Simulation summary

Co$_{4}$IrNb (F-43m, No. 216), neutral Co vacancy ($\mathrm{V_{Co}}$), simulation box of 24 atoms; r2SCAN meta-GGA; density of states within about 0.4 eV of the Fermi level: 0.922 states/eV per atom; spin polarisation near the Fermi level: -50.94 %; net spin moment of the cell: 27 μB; largest spin moment on one atom: 1.921 μB
Al$_{2}$NP (Pmn2$_{1}$, No. 31), neutral N vacancy ($\mathrm{V_{N}}$), 32-atom host supercell, chemical potentials taken from the elemental phases; HSE06 hybrid DFT (remark: doubtful: it includes the strain energy of another functional's geometry); formation energy: 4.20 eV
corundum-type V2O3 (R-3c); r2SCAN meta-GGA; volume: 10.1 Å³/atom [experiment: volume = 9.86 Å³/atom (diffraction)]
AuSr$_{2}$N (P2$_{1}$/m, No. 11); GGA-PBEsol; volume: 22.7 Å³/atom [experiment: AuSr2N (Cmcm): volume = 23.61 Å³/atom (diffraction)]
AlGaNi$_{14}$ (P4/mmm, No. 123); GGA-PBEsol; lattice constant a: 4.947 Å; lattice constant c: 6.968 Å
Y$_{8}$NSe$_{3}$S$_{3}$ (R-3m, No. 166), neutral native Y interstitial ($\mathrm{Y_{i}}$), simulation box of 30 atoms; HISS; density of states within about 0.4 eV of the Fermi level: 0.342 states/eV per atom
SnPd (P6$_{3}$/mmc, No. 194); DFT-LDA (remark: doubtful: it includes the strain energy of another functional's geometry); formation energy: -0.54 eV/atom
InGaZnO$_{4}$ (IGZO) (R3m, No. 160), Cr replacing In ($\mathrm{Cr_{In}}$), 1 out of 4; r²SCAN+rVV10; substitution energy: -1.03 eV
V (Fd-3m), (001) surface, 4.6 Å film; GGA-PBEsol; work function: 3.70 eV [experiment: V (Im-3m): work function = 4.44 eV (contact potential)]
Ni$_{3}$BaP$_{2}$(100) surface (C2/m, No. 12), 13.2 Å thick layer; SevenNet-0 (machine-learned potential); surface energy: 0.92 J/m2
TiRh2, (010) film, about 8 Å thick, with Ir for the outermost Rh; vdW-DF3-opt2; work function: 4.91 eV
Sr2FeO3Br (P4/nmm), sheet, 1 layer; DFT-LDA; density of states within about 0.2 eV of the Fermi level: 0.368 states/eV per atom; spin polarisation near the Fermi level: -75.08 %; largest spin moment on one atom: 3.452 μB
Ni$_{6}$MgGe$_{6}$(10-11) surface (P6/mmm, No. 191), 7.6 Å thick layer; DFT-LDA (remark: doubtful: it includes the strain energy of another functional's geometry); surface energy: 1.42 J/m2
Pt$_{3}$La$_{3}$P$_{2}$(110) surface (Cmcm, No. 63), 7.8 Å thick layer; GGA-PBEsol; surface energy: 1.42 J/m2
GeSSe, 2D sheet; GGA-PBEsol; density of states within about 0.4 eV of the Fermi level: 0.076 states/eV per atom
ScIr6Si4 (P-6m2); HSEsol; density of states within about 0.4 eV of the Fermi level: 0.216 states/eV per atom
Zn$_{2}$CdRb$_{2}$O$_{4}$ (C2/m, No. 12); r²SCAN+D4 (remark: doubtful); hole mass (harmonic mean over directions): 1.699 m_e
AuNi$_{2}$PtSc$_{4}$(10-10) surface (R-3m, No. 166), 6.6 Å thick layer; HSE06 hybrid DFT; theoretical band gap: 0.00 eV
SnGe6Si (Amm2), neutral Ge-on-Sn antisite, 32-atom cell; vdW-DF; theoretical gap between filled and empty levels: 0.000 eV
MoNbS$_{2}$Se$_{2}$ (Cm, No. 8), 2D sheet, 1 layer thick; HSEsol; theoretical band gap: 0.00 eV
GaIn$_{3}$ScN$_{5}$ (R3m, No. 160); DD-r²SCANH; theoretical widest gap near the Fermi level: 1.623 eV; theoretical gap between filled and empty levels: 1.623 eV
In$_{2}$PdIrMg$_{4}$(11-20) surface (P-6m2, No. 187), 9.2 Å thick layer; DFT-LDA (remark: doubtful: it includes the strain energy of another functional's geometry); surface energy: 1.26 J/m2
Ba3NiO4 (R-3c); GGA-PBEsol; largest spin moment on one atom: 1.231 μB
Al$_{3}$Ni$_{2}$PtCo$_{2}$ (Cmmm, No. 65), neutral Ni vacancy ($\mathrm{V_{Ni}}$), 32-atom host supercell, chemical potentials taken from the elemental phases; PET-OMat-S (machine-learned potential); formation energy: 0.73 eV
AuSr$_{2}$Sb (P4/mmm, No. 123), neutral Sr vacancy ($\mathrm{V_{Sr}}$), simulation box of 32 atoms; r2SCAN meta-GGA; mean outward shift of the defect site's first shell of neighbours: 0.152 Å; largest shift of a host atom: 0.289 Å
B2 RuV; PBEsol+DMFT; largest lasting moment of a d shell in the paramagnet: 0.453 μB; largest instantaneous moment of a d shell: 1.891 μB
YNbN2 (Pnma), (010) surface, 8.1 Å film; vdW-DF3-opt1; density of states within about 0.2 eV of the Fermi level: 0.418 states/eV per atom
AlMnYS$_{4}$ (Imma, No. 74); PBEsol+DMFT (remark: not the ground state); largest lasting moment of a d shell in the paramagnet: 4.772 μB; largest instantaneous moment of a d shell: 4.796 μB
PtIrW$_{2}$ (P4/mmm, No. 123), neutral B at an interstitial site ($\mathrm{B_{i}}$), simulation box of 36 atoms; HSE06 hybrid DFT; density of states within about 0.4 eV of the Fermi level: 0.451 states/eV per atom
Zn$_{3}$BeO$_{4}$ (Pmn2$_{1}$, No. 31), Cd replacing Zn ($\mathrm{Cd_{Zn}}$) (site 2 of 2), 1 out of 12; SevenNet-l3i5 (machine-learned potential); substitution energy: 1.19 eV
Mo$_{3}$W$_{5}$ (R32, No. 155); GGA-PBEsol (remark: without LO-TO splitting); highest zone-center phonon: 280 cm-1
HfCu$_{2}$Tl$_{2}$Se$_{4}$(010) surface (C2/m, No. 12), 7.7 Å thick layer; DFT-LDA; ionization potential: 5.28 eV